Li2RuSi in I4/mmm was studied in PBEsol, where its mass density equals 4.52 g/cc and its D(EF) equals 0.30 per eV per atom.
FeGe (iron germanide) in C2/m was studied in r²SCAN, where its formation energy per atom equals 0.03 eV/atom.
Within r²SCAN, Li2Ra2MoO6 in R-3m is found to have a ν_NQR(⁷Li) of 0.271 MHz and a ⁷Li quadrupolar coupling constant of 0.543 MHz.
Within r²SCAN, RaBaS2 in R-3m is found to have a m*_DOS,e of 1.10 m0, a m*e along the lightest axis of 0.46 m0, an effective electron mass mn* in the direction of largest mass of 0.46 m0, a vertical energy gap from the conduction band edge to the next band up of 3.27 eV, a density of states effective mass of holes mdh of 3.97 m0 and a hole effective mass in the lightest direction of 0.99 m0.
Within r2SCAN+rVV10, HgPt3Te2 in R-3m is found to have a net spin moment of 0.00 Bohr magnetons per atom.
Rb2MoSe4 in P2_1/m was studied in r2SCAN+rVV10, where its cell volume per atom equals 32.9 Å³ per atom.
Within r²SCAN, Li2TlGe in Fm-3m is found to have a cell volume per atom of 17.9 Å³ per atom.
Within r2SCAN+D4, Ga2GeSe4 in R-3m is found to have a cell volume per atom of 24.8 Å³ per atom.
Na4In2O in Cmmm was studied in r²SCAN, where its net spin moment equals 0.00 Bohr magnetons per atom.
Li2TeO3 in C2/c was studied in r2SCAN+rVV10, where its net spin moment equals 0.00 Bohr magnetons per atom.
Zr3C in P6_3/mmc was studied in PBEsol, where its mass density equals 6.53 g/cc and its D(EF) equals 0.46 per eV per atom.
Rb2PtH6 in Fm-3m was studied in HSE06, where its theoretical direct band gap equals 5.08 eV.
ScTiNi2Si2 in P2_1/m was studied in r²SCAN, where its cell volume per atom equals 13.8 Å³ per atom.
LuMo2Ga4 in I4/mmm was studied in anisotropic Eliashberg theory in PBEsol, where its Tc (aniso. Eliashberg) equals 0.9 K.
Within r2SCAN+rVV10, AcCu2Si2 in I4/mmm is found to have a smallest principal value of the plasma frequency tensor of 5.05 eV, an intraband plasma frequency maximised over crystal directions of 5.18 eV, a vF (rms) of 7.86 10⁵ m/s, a resistivity–mean free path product of 15.2 10⁻¹⁶ Ω m², a ρλ along the best axis of 13.8 10⁻¹⁶ Ω m² and a worst-axis ρλ product of 16.1 10⁻¹⁶ Ω m².
Y2(CO3)3 (yttrium carbonate) in C2 was studied in r²SCAN, where its net spin moment equals 0.00 Bohr magnetons per atom.
Within PBEsol, with the gap widened to HSE06's, RbAlTe2 in I4/mcm (carriers: electrons) is found to have an optical dielectric constant ε∞ with the gap opened to match HSE06 of 5.4 and a static dielectric constant ε0 with a scissor correction to the HSE06 gap of 8.4.
CsNbI6 in F-43m was studied in r2SCAN+rVV10, where its theoretical band gap equals 0.69 eV.
InAlTeO6 in P312 was studied in r²SCAN, where its mass density equals 6.10 g/cc, its energy above the lowest-energy combination of other phases equals 13 meV per atom and its cohesive energy Ec equals 4.78 eV/atom.
Tl2AgCuI4 in I-42m was studied in r2SCAN+rVV10 (remark: without LO-TO splitting), where its highest-frequency Γ mode without LO–TO splitting equals 146 cm-1.
Experimentally, CsAu (Pm-3m) has a volume of 38.60 Å³/atom (293 K, diffraction). Within r2SCAN+rVV10, CsAu in Cmcm is found to have a cell volume per atom of 38.2 Å³ per atom.
Within r2SCAN+rVV10, PtTl2Se in I4/mcm is found to have a net spin moment of 0.00 Bohr magnetons per atom.
Experiment gives Ag2O (Pn-3m) a formation enthalpy of -30.56 kJ/mol (298 K). Within HSE06, cubic silver oxide in Pn-3m is found to have a formation energy per atom of -0.06 eV/atom.
Within PBEsol, Ta2Se in P4/nmm is found to have a phonon-limited electrical resistivity at 300 K in the lowest-resistivity direction of 81.06 μΩ cm, a ρ_max/ρ_min over crystal directions of 1.63 and a resistivity of a square wire of width 8 nm at 300 K of 112.1 μΩ cm.
ScGe2F7 in Immm was studied in r2SCAN+D4, where its formation energy per atom equals -2.97 eV/atom.
LuTcMnAl in F-43m was studied in PBE, where its formation energy per atom equals -0.04 eV/atom.
Cd2At2IO9(IO3) in P2_1 was studied in r2SCAN+rVV10, where its cell volume per atom equals 15.2 Å³ per atom.
CaZn2N2 in P-3m1 was studied in r²SCAN, where its electronic part of the relative permittivity (εel) equals 6.98, its lowest optical phonon frequency at Γ equals 154 cm-1, its maximum phonon frequency ω_max at Γ (with NAC) equals 571 cm-1 and its mean infrared-active phonon frequency equals 268 cm-1.
Within r²SCAN, NaI3O8 in P-421m is found to have a formation energy per atom of -0.42 eV/atom.
Within PBEsol, Ni3CdBiS2 in R-3m is found to have an electron-phonon resistivity at 300 K of 25.0 μΩ cm.
Within r2SCAN+rVV10, RbAg3Se2 in C2/m is found to have a formation energy per atom of -0.51 eV/atom.
CsCaPd2H4 in P4/mmm was studied in r²SCAN, where its formation energy per atom equals -0.46 eV/atom.